DFT results

V3Pt (Pm-3m) by DFT-PBEsol -> mean atomic volume 13.6 Å³/atom [experiment: volume = 15.04 Å³/atom (diffraction)]
YLiGa (#12) by SevenNet-0 (machine-learned potential) (remark: doubtful: it relaxed to a cell whose proportions differ from the given one's by over 8%) -> mean atomic volume 20.9 Å³/atom
Ba3Zn2Sn4 (#12), (001) biaxial strain, ε = +2% by DFT-r2SCAN -> mean atomic volume 33.9 Å³/atom
In6GaP2Sb5 (#160) by DFT-r2SCAN -> mean atomic volume 31.6 Å³/atom
Ga7N3As4 (R3m), at 8 GPa by PET-OMAD-S (machine-learned potential) -> mean atomic volume 16.2 Å³/atom
LiLuPdGe (F-43m) by HSEsol -> mean atomic volume 16.1 Å³/atom
Sr2PtAl (R3m), -1.2% biaxial strain in the (0001) plane by DFT-PBEsol -> mean atomic volume 32.5 Å³/atom
InAlN2 (P-3m1) by DFT-PBEsol -> mean atomic volume 12.5 Å³/atom
WGa8 (#139) by DFT-HSE06 -> mean atomic volume 16.7 Å³/atom
HfSn2Se6 (#148), (0001) biaxial strain, ε = +2% by rev-vdW-DF2 -> mean atomic volume 26.5 Å³/atom
Pt4Fe4Ga (#139) by MACE-MPA-0 (machine-learned potential) -> mean atomic volume 14.1 Å³/atom
YSb2 (#129) by DFT-r2SCAN -> mean atomic volume 27.8 Å³/atom